Formula; Space group; System; lab value; Theory; Remark; Result
α-Sn; Fd-3m; -; volume 34.19 Å³/atom (diffraction); vdW-DF-cx; -; V/N 35 Å³ per atom
monoclinic ordered Hf₀.₇₅Zr₀.₂₅MoSi; Pm, No. 6; -; -; DFT-PBEsol; -; heat of formation -0.8 eV/atom
tetragonal Fr₂PtH₄; I4/mmm, No. 139; neutral H vacancy defect, 28-atom host supercell; -; hybrid DFT (HSE06); -; "calculated widest DOS gap near the Fermi level EF 1.851 eV; calculated E_gap (HOMO-LUMO) 1.129 eV; total spin magnetic moment of the cell 1 μB; maximum atom-resolved spin moment 0.126 μB"
TaAu4; I4/mmm; (110) surface, 6.2 Å film; -; DFT-PBEsol; -; D(E) averaged from about 0.2 eV below to about 0.2 eV above EF 0.507 states/eV per atom
monoclinic ordered KIrTe₀.₅Se₁.₅; Cm, No. 8; -; -; MACE-MPA-0 (machine-learned potential); -; V/N 25 Å³ per atom
monoclinic Y₄SnSbSeS; P2/m, No. 10; -; -; vdW-DF2; -; "D(E) averaged from about 0.4 eV below to about 0.4 eV above EF 0.341 states/eV per atom; enthalpy of mixing ΔH_mix from the P2/m end members Y₄SnSbSe₂ and Y₄SnSbS₂ 1.107 meV per atom"
monoclinic Nb₈V₂Mo; C2/m, No. 12; (100) facet, slab thickness = 7.5 Å; -; DFT (r2SCAN); -; surface energy per unit area 2.7 J m⁻²
trigonal YAgAl; P31m, No. 157; Mg at the Ag position (next to 6 Al and 3 Y), 1 in every 9 substituted; -; DFT-PBEsol; -; D(E) averaged from about 0.4 eV below to about 0.4 eV above EF 0.578 states/eV per atom
monoclinic RuRh₂Co₂Al₅; Cm, No. 8; (010) facet, slab thickness = 8.2 Å; -; DFT-PBEsol; -; D(E) averaged from about 0.2 eV below to about 0.2 eV above EF 0.658 states/eV per atom
Sn2Zr3Se8; C2/m; (110) surface, 20.0 Å film; -; HISS; -; electron affinity χ 4.3 eV
In₂Si₂P₃Br₃; -; Cd at the In position in a sheet, 25% Cd-doped; -; PBEsol+D3(BJ); doubtful; vacuum work function 5.8 eV
monoclinic Ta₂CrS₅Se; Cm, No. 8; 2D sheet, 2-layer; -; DFT (r2SCAN); -; magnetic moment per atom 0.2 μB/atom